Calculated properties

Al<sub>5</sub>Sb<sub>3</sub>Se<sub>3</sub> in Pmm2
functional: r2SCAN+SOC
calculated smallest direct gap: 1.116 eV

SrZn<sub>2</sub>N<sub>2</sub> in P-3m1
functional: PBEsol
calculated smallest direct gap: 0.569 eV
lab value: band gap 1.6 eV (powder)

SnSi5C6 in P3m1
functional: HSE06
calculated smallest direct gap: 3.417 eV

wolframite-type MgMoO<sub>4</sub>, -1.2% biaxial strain parallel to (001)
functional: HSE06
calculated smallest direct gap: 3.965 eV
lab value: MgMoO4 (C2/m): optical gap 4.97 eV (the energy at which the edge's Urbach tails converge, from 100 to 500 K, by optical absorption, on a single crystal)

CdHg<sub>2</sub>Zn<sub>2</sub>Se<sub>5</sub> in I-4m2
functional: CAM-B3LYP
calculated smallest direct gap: 3.220 eV

Cu<sub>3</sub>TaS<sub>3</sub>Se in R3m, lattice fixed to that of Cu<sub>3</sub>VS<sub>3</sub>Se
functional: evGW0@r2SCAN
calculated smallest direct gap: 3.058 eV

Sc<sub>2</sub>InGaN<sub>4</sub> in C2/m
functional: LDA
calculated smallest direct gap: 1.714 eV

In3AlSe6 in R3, +0.75% biaxial strain in the (0001) plane
functional: HSE06
calculated smallest direct gap: 0.611 eV

θ-Al<sub>2</sub>O<sub>3</sub> in C2/m, at p = 6 GPa
functional: HSE06
calculated smallest direct gap: 7.176 eV
lab value: Al2O3 (R-3c) at ambient pressure: band gap 9.0 eV

Li₂RbCs₃P₂ in Pm
functional: HSE06
calculated smallest direct gap: 1.601 eV

CsRbKP in F-43m
functional: LDA
calculated smallest direct gap: 0.908 eV

PbSi<sub>7</sub>C<sub>8</sub> in R3m
functional: vdW-DF-cx
remark: doubtful: the gap is so narrow that the bands may be crossed or inverted
calculated smallest direct gap: 1.117 eV

Mg3ZnO4 in C2/m, at 4.5 GPa
functional: PBEsol
calculated smallest direct gap: 3.825 eV

Na2AgSb in Cmcm
functional: HSE06
calculated smallest direct gap: 1.104 eV

K4IBrCl2F4 in Amm2, -1.5% biaxial strain in the (001) plane
functional: HSE06
calculated smallest direct gap: 3.327 eV

AcSCl in F-43m, -0.5% biaxial strain parallel to (111)
functional: HSE12
calculated smallest direct gap: 5.163 eV
energy relative to the unstrained cell: 0.359 meV/atom
mean in-plane stress, positive in tension: -0.387 GPa

Na<sub>4</sub>BaP<sub>2</sub> in R-3m
functional: DD-r2SCANH
calculated smallest direct gap: 2.042 eV

GaVO<sub>4</sub> in F-43m, lattice fixed to that of AlVO<sub>4</sub>
functional: PBEsol+U
calculated smallest direct gap: 4.062 eV

MgCdHg<sub>2</sub>Se<sub>4</sub> in I-42m, uniaxially strained by -1.6% along [100]
functional: PBE0
calculated smallest direct gap: 1.665 eV
energy relative to the unstrained cell: 0.594 meV/atom
uniaxial stress, positive in tension: -0.409 GPa

hcp Ar, at p = 2 GPa
functional: evGW0@r2SCAN
calculated smallest direct gap: 13.87 eV
lab value: Ar (Fm-3m) at ambient pressure: band gap 14.15 eV

ZnHgS<sub>2</sub> in Pmn2<sub>1</sub>, -0.75% biaxial strain parallel to (001)
functional: HSE06
calculated smallest direct gap: 1.500 eV

AlVO<sub>4</sub> in P2/c
functional: AM05
calculated smallest direct gap: 1.516 eV

Al5As4Sb in I-4, -0.8% uniaxial strain along [001]
functional: DD-RSH-CAM
calculated smallest direct gap: 2.434 eV

half-Heusler TiFeTe
functional: N12
calculated smallest direct gap: 1.533 eV